DFT results

- CsRbO2 (space group Imm2): DFT-LDA cell volume per atom 21.6 Å³ per atom
- PbSnS$_2$ (space group #123): r²SCAN cell volume per atom 25.7 Å³ per atom
- cubic antiperovskite Ca3AuN, ε_[001] = +2.4%, uniaxial: HSE12s cell volume per atom 22.9 Å³ per atom; vs expt.: unstrained Ca3AuN (Pm-3m): volume 22.42 Å³/atom (diffraction)
- indium(II) telluride (space group #160): vdW-DF2 cell volume per atom 41.3 Å³ per atom; vs expt.: InTe (Fm-3m): volume 29.22 Å³/atom (diffraction)
- YLuH$_4$ (space group #129), superlattice with a 2 + 2 repeat: WC cell volume per atom 10.7 Å³ per atom
- LiNbO2 (space group R3m): PET-OMat-S (machine-learned potential) cell volume per atom 10.0 Å³ per atom; vs expt.: LiNbO2 (P63/mmc): volume 9.66 Å³/atom (diffraction)
- NiAs-type aluminium arsenide (space group #194): SCAN cell volume per atom 18.0 Å³ per atom; vs expt.: AlAs (F-43m): volume 22.67 Å³/atom (diffraction)
- BaCaMg (space group #107): r²SCAN cell volume per atom 42.3 Å³ per atom
- Ti4Fe (space group I4/m), at 6 GPa: MACE-MPA-0 (machine-learned potential) cell volume per atom 14.7 Å³ per atom
- Hg$_5$MgS$_4$Te$_2$ (space group #156): GGA-PBEsol cell volume per atom 27.7 Å³ per atom
- ScTiIr (space group #189): GGA-PBEsol cell volume per atom 17.6 Å³ per atom
- Mg$_4$PdCu (space group #97): GGA-PBEsol cell volume per atom 18.1 Å³ per atom
- InAl2BP4 (space group R3m), at 16 GPa: GFN1-xTB (tight binding) cell volume per atom 17.7 Å³ per atom
- Ta$_2$AsP (space group #44): SevenNet-0 (machine-learned potential) cell volume per atom 16.9 Å³ per atom
- Zr4TiGa (space group P4/mmm): HSE cell volume per atom 20.9 Å³ per atom
- CsRbLiInH$_6$ (space group #156): r²SCAN cell volume per atom 17.1 Å³ per atom
- Ti$_3$MoSi$_2$ (space group #42): r2SCAN+SOC cell volume per atom 15.0 Å³ per atom
- Ba$_2$CrNbS$_4$O$_2$ (space group #139): HISS (remark: not the ground state) cell volume per atom 19.2 Å³ per atom
- MgRh$_5$ (space group #189), +1% (0001) biaxial strain: r²SCAN cell volume per atom 14.3 Å³ per atom
- Si$_7$C (space group #25), -2.4% uniaxial deformation along [010]: SCAN cell volume per atom 16.9 Å³ per atom
- GaBr$_2$Cl (space group #1): DFT-LDA cell volume per atom 24.8 Å³ per atom
- AgAlGeS$_4$ (space group #82): DFT-LDA cell volume per atom 21.0 Å³ per atom
- AgSnGaF6 (space group P3), +1.5% biaxial strain in the (0001) plane: r²SCAN cell volume per atom 13.9 Å³ per atom
- RhRu (space group #221): GGA-PBEsol cell volume per atom 13.8 Å³ per atom